| Formula | Space group | System | Method | Remark | Result | experiment |
|---|---|---|---|---|---|---|
| cubic rubidium telluride | - | - | DFT (PBEsol) | - | static dielectric constant 6 | - |
| VNbO4 | Cmmm, orthorhombic | biaxially strained by +3% in the (001) plane | MACE-MPA-0 (machine-learned potential) | - | volume 12 Å³ per atom | - |
| AlTaSe4 | P-6m2, hexagonal | - | r²SCAN+D3(BJ) | - | density of states within about 0.2 eV of the Fermi level 0.973 states/eV per atom | - |
| Mn2AsCl | P4mm, tetragonal | biaxially strained by -1.2% in the (001) plane | rev-vdW-DF2 | - | strain normal to the (001) plane 1.531 % | - |
| CoFe2O4 | Fd-3m | at 20 GPa | DFT (PBE) | - | density of states within about 0.4 eV of the Fermi level 0.709 states/eV per atom; spin polarisation near the Fermi level -88.81 %; largest spin moment on one atom 2.115 μB | - |
| AlBNAs | P-6m2, hexagonal | biaxially strained by +1% in the (0001) plane, cell otherwise fixed | PBE+D3(BJ) | - | computed smallest direct gap 0.861 eV | - |
| Ru2PtNi | C2/m | - | DFT (PBE) | - | density of states within about 0.2 eV of the Fermi level 1.497 states/eV per atom; mean Fermi velocity 2.993 10⁵ m/s | - |
| ordered Ga0.5Al0.5P0.5Sb0.5 | Pmm2, orthorhombic | - | PW91 | doubtful: it includes the strain energy of another functional's geometry | formation energy -0.3 eV per atom | - |
| zinc germanium nitride | P2_1/c, monoclinic | uniaxial strain ∥ [100]: +2%, transverse dimensions constant | DFT (PBE) | - | mean electron effective mass 0.16 electron masses | - |
| aluminum nitride | P-6m2, hexagonal | - | hybrid DFT (HSE06) | - | computed smallest direct gap 2.862 eV | AlN (F-43m): smallest direct gap = 5.93 eV (film, spectroscopic ellipsometry) |
| In5AlP5As | P3m1, trigonal | uniaxial [1-100] strain of +0.8% | DFT (PBEsol) | - | hole mass (harmonic mean over directions) 0.134 m_e; energy relative to the unstrained cell 0.441 meV/atom; uniaxial stress, positive in tension 0.712 GPa | - |
| WReS2Se2 | - | two-dimensional (2D) nanosheet | DFT (LDA) | doubtful | work function 4.4 eV | - |
| HfZrTaN3 | P-3m1, trigonal | - | DFT (PBEsol) | doubtful: it includes the strain energy of another functional's geometry | formation energy -1.8 eV per atom | - |
| RbScCuN2 | P-4m2, tetragonal | - | SevenNet-0 (machine-learned potential) | - | formation energy -0.4 eV per atom | - |
| hexagonal-diamond germanium | - | biaxially strained by +3.6% in the (10-10) plane, cell otherwise fixed | DFT (r2SCAN) | - | energy relative to the unstrained cell 31.10 meV/atom; mean in-plane stress, positive in tension 5.508 GPa | - |
| AgTe3 | Im-3m, cubic | uniaxial [111] strain of -0.75% | DFT (LDA) | - | energy relative to the unstrained cell 0.198 meV/atom; uniaxial stress, positive in tension -0.304 GPa | - |
| K2Te | Fm-3m | at 1 GPa | DFT (r2SCAN) | - | volume 43 Å³ per atom | K2Te (Fm-3m) at ambient pressure: volume = 45.15 Å³/atom (diffraction) |
| spinel iron(II) chromite | - | - | DFT (LDA) | doubtful | density of states within about 0.4 eV of the Fermi level 0.499 states/eV per atom; spin polarisation near the Fermi level 79.87 % | - |
| ordered Sb2S1.5Se0.5Te | - | two-dimensional (2D) nanosheet, +4% uniaxial strain along the shortest lattice vector | DFT (LDA) | doubtful | electron affinity 4.9 eV | - |
| Li8S3O | Pm-3m, cubic | biaxially strained by +0.75% in the (001) plane | PET-OMAD-S (machine-learned potential) | - | volume 13 Å³ per atom | - |
| ScLaSi2O7 | C2, monoclinic | - | MACE-MPA-0 (machine-learned potential) | - | lowest optical phonon at the zone centre (negative if imaginary) 79.09 cm⁻¹ | - |
| VWN2 | Imm2, orthorhombic | uniaxial [100] strain of -1% | DFT (PBEsol) | - | computed band gap 0.0 eV | - |
| SnPbHf2O6 | Amm2, orthorhombic | - | DFT (LDA) | - | volume 14 Å³ per atom | - |
| RhCo3Si4 | R3 | +1.6% biaxial strain in the (0001) plane | MACE-MPA-0 (machine-learned potential) | - | energy relative to the unstrained cell 7.067 meV/atom; mean in-plane stress, positive in tension 6.062 GPa | - |
| ordered Cd0.5Zn0.5S0.5Se0.5 | R3m, rhombohedral | - | WC | - | computed smallest direct gap 1.118 eV | Cd0.5Zn0.5S0.5Se0.5 (wurtzite, P63mc): band gap = 2.45 eV (film, 300 K, optical transmission) |
| SiO2 | P6422 | +4.5% uniaxial strain along [1-100], other dimensions held | PBE0@PBE | - | computed smallest direct gap 8.298 eV | unstrained SiO2 (P42/mnm): optical gap = 8.75 eV (single crystal, 290 K, optical absorption threshold) |
| VIr3 | Pm-3m | on the lattice of TaIr3 | SevenNet-l3i5 (machine-learned potential) | - | shear modulus (Hill average) 107.6 GPa; Young's modulus (Hill average) 276.9 GPa; elastic constant C11 313.0 GPa; elastic constant C12 167.7 GPa; elastic constant C44 140.1 GPa; Poisson's ratio (Hill average) 0.286 | - |
| BiSbSeTe2 | - | two-dimensional (2D) nanosheet | PW91 | - | ionization potential 5.3 eV | - |
| CuZnO2 | P3m1, trigonal | - | MACE-MPA-0 (machine-learned potential) | - | elastic constant C44 20.65 GPa | - |
| half-Heusler TiPtSn | - | biaxially strained by +1.5% in the (001) plane | GW (G0W0 from PBE) | - | computed smallest direct gap 1.724 eV | - |
| ordered SnHf0.5Zr0.5O3 | P4/mmm, tetragonal | - | PBE0@PBE | - | computed band gap 3.4 eV | - |
| ordered AlAs0.75Sb0.25 | R3m, rhombohedral | under 8 GPa pressure | r²SCANh | - | computed smallest direct gap 1.949 eV | - |